At the GW (G0W0@PBE) level, ScBN2 (space group P3m1) (at 4 GPa) shows a theoretical band gap of 2.85 eV.

According to HSE06@PBE, MgZnHf2O6 (space group R3, rhombohedral) has a theoretical band gap of 5.75 eV.

At the SCAN level, WTeCrMoO12 (space group P4, tetragonal) shows a theoretical band gap of 0.34 eV.

At the PBEsol level, SnGe2O6 (space group C2) (C2 order with 67% unlike pairs) shows a theoretical band gap of 2.66 eV.

At the revPBE level, Hf2TaC3 (space group P-3m1, trigonal) (keeping the Hf2ZrC3 lattice) shows a theoretical band gap of 0.00 eV.

According to r2SCAN, Hf2N2S (space group Immm, orthorhombic) has a theoretical band gap of 2.50 eV.

According to PBEsol, FePtNi4 (space group P3m1) (-1% biaxial strain in the (0001) plane) has a theoretical band gap of 0.00 eV.

At the HSE06@PBE level, Ba4SnZr5O15 (space group Cmmm, orthorhombic) shows a theoretical band gap of 4.27 eV.

According to PBE0, ZnSnAs2 (space group P-4m2) has a theoretical band gap of 0.97 eV. In experiments on ZnSnAs2 (high-temperature), the band gap is 0.7 eV (298 K, approximate).

According to optB88-vdW, LiCoNbO4 (space group P4322, tetragonal) has a theoretical band gap of 0.00 eV.

According to HSE06, a freestanding sheet of PtS2 has a theoretical band gap of 2.61 eV.

At the PBE level, Ba2FeVO6 (space group Pmm2, orthorhombic) ((100) in-plane biaxial strain of -1.5%) shows a theoretical band gap of 0.00 eV.

According to LDA, WS2 (space group P63/mmc) (-0.75% uniaxial strain along [1-100]) has a theoretical band gap of 0.80 eV. Experimentally, unstrained WS2 (2H, P63/mmc) has a band gap of 1.3 eV (indirect).

According to PBE, Zn5Se2Te3 (space group I-4m2, tetragonal) (ε_[001] = +1.5%, uniaxial) has a theoretical band gap of 0.84 eV.

According to PBE, Mn2STe (space group P21/m, monoclinic) (ε = -2.4% along [001], all other strain components zero) has a theoretical band gap of 0.00 eV.

At the PBE0@PBE level, GaB3N3As (space group Pmm2, orthorhombic) shows a theoretical band gap of 2.09 eV.

According to LDA, In3GaN4 (space group Pm) (+0.75% biaxial strain in the (001) plane) (remark: doubtful: the gap is so narrow that the bands may be crossed or inverted) has a theoretical band gap of 0.11 eV.

At the PBE level, B5P4Sb (space group Imm2) shows a theoretical band gap of 0.49 eV.

At the PBE level, W2MoSi6 (space group C222, orthorhombic) (ε = +1% along [001], all other strain components zero) shows a theoretical band gap of 0.00 eV.

At the r2SCAN+D3(BJ) level, Mg2SSe (space group P3m1) (-1% uniaxial strain along [0001]) shows a theoretical band gap of 3.67 eV.

At the HSE06@PBE level, Li2CdZnF6 (space group R3, rhombohedral) shows a theoretical band gap of 6.29 eV.

At the PBEsol level, Ag2InN2I (space group I-4m2, tetragonal) ((001) in-plane biaxial strain of +1%) shows a theoretical band gap of 0.00 eV.

According to PBE, CdHg3STe3 (space group Pmm2, orthorhombic) (ε = +2.25% along [100], all other strain components zero) has a theoretical band gap of 0.00 eV.

At the HSE06@PBE level, MgZn3O4 (space group Pm, monoclinic) shows a theoretical band gap of 3.10 eV. Measurements on Mg0.25Zn0.75O (alloy, wurtzite, P63mc) find a band gap of 3.8 eV (film, 300 K, optical absorption).